- zinc-blende iron mononitride, external pressure of 6 GPa: DFT-PBEsol (remark: doubtful) atomic volume 9.0 Å3/atom; vs experimental value: FeN (F-43m) at ambient pressure: volume 9.99 Å³/atom (diffraction)
- hexagonal zirconium carbide (space group No. 186), input structure: variant 1 in space group P63mc: MACE-MPA-0 (machine-learned potential) enthalpy of formation -0.32 eV/atom; vs experimental value: ZrC (Fm-3m): formation enthalpy -196.65 kJ/mol (298 K)
- orthorhombic Sn<sub>2</sub>Mn<sub>2</sub>SrO<sub>7</sub> (space group No. 63): DFT-r2SCAN maximum local spin moment 4.450 μB
- rhombohedral HgCd<sub>6</sub>Te<sub>7</sub> (space group No. 160): revTPSS computed bandgap energy 0.39 eV
- orthorhombic CrSrBaO<sub>3</sub> (space group No. 44): CHGNet 0.3.0 (machine-learned potential) (remark: not the ground state; doubtful: it relaxed to a cell whose proportions differ from the given one's by over 8%) G<sub>H</sub> 35.69 GPa, VRH-averaged elastic modulus E 93.29 GPa, VRH Poisson's ratio 0.307, longitudinal acoustic velocity (polycrystalline average) 4.874 km/s, aggregate shear-wave velocity V<sub>S</sub> 2.572 km/s, Debye temperature from elastic constants 335.1 K
- RuPdNi2Si4 (space group Pm), +2.25% uniaxial strain along [010], other dimensions held: PET-OMAD-S (machine-learned potential) strain energy 3.968 meV/atom, uniaxial stress (tension positive) 4.168 GPa
- Co2Cu3Al2 (space group R3m): PET-OMat-S (machine-learned potential) atomic volume 12.4 Å3/atom
- HgPbSTe (space group R3m): DFT (LDA) enthalpy of formation -0.35 eV/atom
- Al2PAs (space group Pmn21): GFN1-xTB (tight binding) G<sub>H</sub> 33.44 GPa, VRH-averaged elastic modulus E 86.35 GPa, VRH Poisson's ratio 0.291, H<sub>V</sub> (empirical estimate) 5.050 GPa, longitudinal acoustic velocity (polycrystalline average) 6.056 km/s, aggregate shear-wave velocity V<sub>S</sub> 3.288 km/s
- SiO2 (space group C2221), -1.5% biaxial strain in the (100) plane: MACE-MPA-0 (machine-learned potential) strain energy 2.197 meV/atom, average in-plane normal stress (+ tensile, − compressive) -1.510 GPa
- CaMg2AsBi (space group P3m1): DFT-PBEsol C13 24.68 GPa, C33 72.95 GPa, C44 33.31 GPa
- YTaSe₂Te₂ (space group P6̄m2, hexagonal): vdW-DF (remark: doubtful: it includes the strain energy of another functional's geometry) enthalpy of formation -0.73 eV/atom
- anti-ReO3 copper nitride, [001] axis strained uniaxially by -2.4%: DFT-PBEsol atomic volume 13.4 Å3/atom; vs experimental value: unstrained Cu3N (Pm-3m): volume 13.87 Å³/atom (diffraction)
- PrFeS₃ (space group Pm3̄m, cubic): DFT-PBEsol atomic volume 18.0 Å3/atom
- orthorhombic HgMgF<sub>4</sub> (space group No. 65), ε<sub>biax</sub> = +1.6% in the (100) plane, all other strains zero: DFT-PBE average nearest-neighbour interatomic distance 2.099 Å, shortest center-to-vertex distance in the Mg coordination polyhedron 2.022 Å, distance from Mg to its farthest first-shell neighbor 2.097 Å
- monoclinic MnCu<sub>2</sub>SiO<sub>4</sub> (space group No. 7): PBE+U atomic volume 12.8 Å3/atom
- zinc-blende gallium phosphide: GFN1-xTB (tight binding) B<sub>0</sub> 69 GPa; vs experimental value: bulk modulus 90 GPa (zincblende, 300 K)
- TaNb2N3 (space group P2/m): DFT-r2SCAN unit cell dimension a 5.414 Å, lattice parameter b 3.109 Å, c 7.640 Å, mass density 10.56 g/cm^3, average nearest-neighbour interatomic distance 2.173 Å, conventional unit-cell parameter β 90.13 °
- monoclinic Sn<sub>2</sub>GeSi<sub>5</sub> (space group No. 8), [100] axis strained uniaxially by +1%: MACE-MPA-0 (machine-learned potential) atomic volume 24.3 Å3/atom
- monoclinic V<sub>3</sub>Nb<sub>2</sub>TaN<sub>6</sub> (space group No. 6): DFT-PBE (remark: doubtful: it includes the strain energy of another functional's geometry) enthalpy of formation -1.12 eV/atom
- orthorhombic Sr<sub>6</sub>SiGeO<sub>2</sub> (space group No. 51), +2.4% (001) biaxial strain: DFT-PBE (remark: doubtful: the gap is so narrow that the bands may be inverted) effective mass of electrons 0.12 m_e
- rhombohedral boron subphosphide (space group No. 166), -1% (10-10) biaxial strain: DFT-PBEsol strain energy 2.665 meV/atom, average in-plane normal stress (+ tensile, − compressive) -4.964 GPa
- rhombohedral ZrErC<sub>2</sub> (space group No. 166): DFT-PBEsol magnetization M 0.72 μB per atom
- orthorhombic CrTlRbF<sub>6</sub> (space group No. 74): PBE+U magnetization M 0.31 μB per atom
- orthorhombic AlAg<sub>6</sub>As (space group No. 25): DFT-PBE mass density 8.772 g/cm^3, average nearest-neighbour interatomic distance 2.870 Å, unit cell dimension a 4.701 Å, lattice parameter b 5.942 Å, c 5.077 Å, average As-site bond length (12 nearest neighbors) 2.938 Å
- ZrCd3 (space group Pm-3m): r2SCAN+rVV10 atomic volume 20.8 Å3/atom; vs experimental value: ZrCd3 (P4/mmm): volume 20.99 Å³/atom (diffraction)
- trigonal Ga<sub>2</sub>PAs (space group No. 156), -3% (10-10) biaxial strain: PET-OMat-S (machine-learned potential) strain energy 18.98 meV/atom, average in-plane normal stress (+ tensile, − compressive) -4.712 GPa
- KOs2S6 (space group Fd-3m): DFT-PBE enthalpy of formation -0.07 eV/atom
- orthorhombic PbHgPt (space group No. 74): DFT (LDA) mass density 15.66 g/cm^3, average nearest-neighbour interatomic distance 2.799 Å, unit cell dimension a 5.585 Å, lattice parameter b 6.458 Å, c 7.088 Å, average Hg-site bond length (12 nearest neighbors) 3.108 Å
- orthorhombic platinum silicide: revPBE density of states N(E) averaged over approximately E<sub>F</sub> ± 0.2 eV 0.232 states/eV per atom
- Pb2SnGe (space group P-4m2), -2% uniaxial strain along [110]: DFT-r2SCAN computed bandgap energy 0.00 eV
- cubic indium fluoride (space group No. 221), -3.6% (001) biaxial strain: DFT (LDA) effective mass of electrons 0.43 m_e